{"formula": "La4Ti2W7O27", "sg": "P321", "xc": "r²SCAN", "V/N [Å3/atom]": 13}
{"formula": "LiCuPo", "sg": "F-43m", "xc": "r²SCAN", "V/N [Å3/atom]": 21}
{"formula": "Sr₃Ge₂N₂", "sg": "P2₁/m", "xc": "r²SCAN+rVV10", "V/N [Å3/atom]": 22, "lab value": "volume 22.34 Å³/atom (diffraction)"}
{"formula": "CaV2O4", "sg": "Fddd", "xc": "r²SCAN+U", "V/N [Å3/atom]": 12, "lab value": "CaV2O4 (Pnma): volume 10.54 Å³/atom (diffraction)"}
{"formula": "Fe₈Sn", "sg": "R3̄", "xc": "r²SCAN", "V/N [Å3/atom]": 13}
{"formula": "CuMg₂AlS₄", "sg": "Pmn2₁", "xc": "r²SCAN", "V/N [Å3/atom]": 20}
{"formula": "TaB₂", "sg": "P6₃/mmc", "xc": "r²SCAN", "V/N [Å3/atom]": 10, "lab value": "TaB2 (P6/mmm): volume 8.81 Å³/atom (diffraction)"}
{"formula": "La₂CuThO₆", "sg": "P4/mmm", "xc": "r²SCAN", "V/N [Å3/atom]": 14}
{"formula": "Ru₂BeSi", "sg": "Fm3̄m", "xc": "r²SCAN", "V/N [Å3/atom]": 12}
{"formula": "NiPtS₂Br₂", "sg": "P3̄m1", "xc": "r²SCAN+rVV10", "V/N [Å3/atom]": 21}
{"formula": "chalcopyrite ZnGeAs₂", "xc": "r²SCAN", "V/N [Å3/atom]": 23, "lab value": "volume 22.40 Å³/atom (diffraction)"}
{"formula": "HfTi3Sn6O20", "sg": "Cmmm", "xc": "r²SCAN", "V/N [Å3/atom]": 12}
{"formula": "HfIr₃H", "sg": "Pm3̄m", "xc": "r²SCAN", "V/N [Å3/atom]": 13}
{"formula": "LiNiPtSb", "sg": "P4/nmm", "xc": "PBEsol", "V/N [Å3/atom]": 14}
{"formula": "Pr₂₃Os₇Tl₄", "sg": "P6₃mc", "xc": "PBEsol", "V/N [Å3/atom]": 28}
{"formula": "Mg₃CrV₂F₁₂", "sg": "P1̄", "xc": "r²SCAN", "V/N [Å3/atom]": 12}